Computed values

Li2TiSiO5 (space group P4/nmm) (+1.5% biaxial strain in the (001) plane) was studied in DFT-PBE, where its computed minimum vertical band gap equals 3.685 eV.

SnSrFeBiO6 (space group F-43m) was studied in DFT-PBEsol (remark: not the ground state), where its theoretical density equals 7.076 g cm⁻³, its mean NN distance equals 2.093 Å, its a-axis lattice constant equals 8.105 Å and its Sn-site bond length averaged over the 12 nearest neighbours equals 2.871 Å.

Within DFT (LDA), ordered CaSe0.5Te0.5 (space group P-6m2) (using the Mn2SeTe cell parameters) (remark: doubtful: the gap is so narrow that the bands may be crossed or inverted) is found to have a computed bandgap of 0.11 eV.

Within DFT (LDA), ordered Mg0.75Zn0.25S (space group P4/mmm) is found to have a lowest q = 0 optical phonon frequency ν_opt (minus sign if imaginary) of 32.14 cm^-1, a direction-averaged optical dielectric constant of 6.628 and a mean long-wavelength refractive index of 2.575.

Ni5PtMn2 (space group Cmmm) was studied in DFT-PBE, where its net magnetic moment μ equals 1.16 μ_B/atom.

AgIrRu2 (space group C2/m) was studied in SevenNet-l3i5 (machine-learned potential) (remark: without LO-TO splitting), where its maximum zone-center phonon frequency (no LO-TO splitting) equals 201 cm^-1.

Within DFT (LDA), ordered Mg0.5Zn0.5F2 (space group Cmmm) (+1.5% shear deformation between [010] and [001]) is found to have an energy relative to the unstrained structure of 0.335 meV atom⁻¹ and a τ of 0.653 GPa.

Within LAK, WCoP (space group Pnma) (+1% [010] uniaxial strain) is found to have an electronic density of states near the Fermi level (within about 0.4 eV) of 0.518 states/eV per atom.

RhPtAl2 (space group P4/mmm) (-0.75% biaxial strain in the (001) plane) was studied in DFT-PBEsol, where its lattice strain perpendicular to the (001) planes equals 0.632 %.

Li3KGeO4 (space group P-1) ((001)-plane biaxial strain: -1%) was studied in DFT-PBEsol, where its a-axis lattice constant equals 5.426 Å, its cell parameter along the b axis equals 5.923 Å, its length of lattice vector c equals 6.755 Å, its theoretical density equals 3.289 g cm⁻³, its mean NN distance equals 1.920 Å and its shortest Ge nearest-neighbour distance equals 1.766 Å.

B20 CoSi (space group P213) (at 6 GPa) was studied in DFT-r2SCAN, where its a-axis lattice constant equals 4.350 Å, its theoretical density equals 7.024 g cm⁻³, its mean NN distance equals 2.279 Å, its shortest Co nearest-neighbour distance equals 2.279 Å, its longest Co bond length in the first coordination shell equals 2.677 Å and its relative change in volume ΔV/V0 equals -2.272 %. As measured, CoSi (FeSi type (B20), P213) at ambient pressure has a = 4.44 Å. As measured, CoSi (cubic, P213) at ambient pressure has a density of 6.65 g/cm³.

Within SCAN, AlBNP (space group P-6m2) ((0001)-plane biaxial strain: +0.75%) is found to have a computed bandgap of 0.73 eV.

Within WC, ordered Sr0.5Ba0.5F2 (space group P4/mmm) is found to have a lowest q = 0 optical phonon frequency ν_opt (minus sign if imaginary) of 109.1 cm^-1.

Al3GaP3As (space group Pmm2) was studied in DFT-PBE, where its theoretical density equals 3.075 g cm⁻³, its mean NN distance equals 2.399 Å, its a-axis lattice constant equals 3.932 Å, its cell parameter along the b axis equals 3.933 Å, its length of lattice vector c equals 11.12 Å and its Ga-site bond length averaged over the 4 nearest neighbours equals 2.399 Å.

Within WC, WHfO5 (space group Pmc21) (using the TiWO5 cell parameters) is found to have a computed bandgap of 0.96 eV.

cubic diamond (C) ((001)-plane biaxial strain: +3.6%) was studied in PET-MAD-S 1.6 (machine-learned potential) (remark: without LO-TO splitting), where its maximum zone-center phonon frequency (no LO-TO splitting) equals 1243 cm^-1. Experiment gives unstrained C (diamond, Fd-3m) a highest zone-centre phonon of 1332 cm⁻¹ (single crystal, Raman).

Os2NbMgC4 (space group P4mm) was studied in DFT (LDA), where its computed bandgap equals 0.00 eV.

Within PET-OMat-S (machine-learned potential), CaF2-type CoSi2 (+1% [111] uniaxial strain) is found to have a mean atomic volume of 12.9 Å³ per atom. Experimentally, unstrained CoSi2 (Fm-3m) has a volume of 12.87 Å³/atom (diffraction).

Within PET-OMAD-S (machine-learned potential), Zr2CN (space group P4/mmm) (22% unlike-species pairs, P4/mmm ordering) is found to have an enthalpy of formation of -1.48 eV/atom.

Within DFT-PBE, SnTl2CdSb4 (space group Cm) (remark: doubtful) is found to have an electronic density of states near the Fermi level (within about 0.2 eV) of 0.087 states/eV per atom.

BN (space group P-6m2) was studied in DFT-PBE (remark: doubtful: it includes the strain energy of another functional's geometry), where its energy relative to wurtzite equals 2510 meV atom⁻¹.

Within PET-OMAD-S (machine-learned potential), ordered Hf0.75Zr0.25O2 (space group P-4m2) ((110)-plane biaxial strain: +2%) is found to have an energy relative to the unstrained structure of 10.45 meV atom⁻¹ and an average in-plane stress (tensile positive) of 7.300 GPa.

GaAl5N6 (space group P31m) (-1.5% [0001] uniaxial strain) was studied in DFT-PBEsol, where its energy relative to the unstrained structure equals 2.449 meV atom⁻¹ and its tension-positive uniaxial stress equals -4.740 GPa.

Within optB88-vdW, MoWS2Te2 (space group P3m1) (+2.25% shear deformation between [1-100] and [11-20]) is found to have an energy relative to the unstrained structure of 2.221 meV atom⁻¹ and a τ of 1.404 GPa.

Within DFT (LDA), an ultrathin sheet of GeSb2Se4 (+1% in-plane uniaxial strain perpendicular to the shortest lattice vector) is found to have an energy relative to the unstrained structure of 0.608 meV atom⁻¹ and an in-plane uniaxial stress (+ tensile, − compressive) of 0.961 N/m.

Within DFT-PBEsol, ordered In0.5Ga0.5N (space group P3m1) is found to have a lowest q = 0 optical phonon frequency ν_opt (minus sign if imaginary) of 105.0 cm^-1.

Within PET-OMAD-S (machine-learned potential), cubic AlP is found to have an incompressibility of 83 GPa. Experimentally, it has a bulk modulus of 95 GPa.

Within DFT-HSE06, Ta2O5 (space group Pmmn) ((001)-plane biaxial strain: +1.5%) is found to have a computed bandgap of 3.61 eV. Experiment gives unstrained Ta2O5 (phase not stated) a band gap of 3.9 eV.

PtNi3Cu2Al4 (space group P3m1) (+1% biaxial strain in the (10-10) plane) was studied in DFT-PBEsol, where its mean atomic volume equals 13.8 Å³ per atom.

PbFe2BaO6 (space group P4/mmm) was studied in DFT-PBEsol, where its a-axis lattice constant equals 3.866 Å, its length of lattice vector c equals 7.701 Å, its theoretical density equals 7.968 g cm⁻³, its mean NN distance equals 2.082 Å, its shortest Ba nearest-neighbour distance equals 2.733 Å and its longest Ba bond length in the first coordination shell equals 2.759 Å.

Within DFT (LDA), MoZnBa2O6 (space group Fm-3m) is found to have a computed minimum vertical band gap of 2.455 eV.

Nb2CN (space group P3m1) (-2% uniaxial strain along [1-100]) was studied in DFT-PBE, where its a-axis lattice constant equals 3.254 Å, its length of lattice vector c equals 5.855 Å, its theoretical density equals 6.453 g cm⁻³, its mean NN distance equals 2.032 Å, its shortest N nearest-neighbour distance equals 2.030 Å and its longest N bond length in the first coordination shell equals 2.121 Å.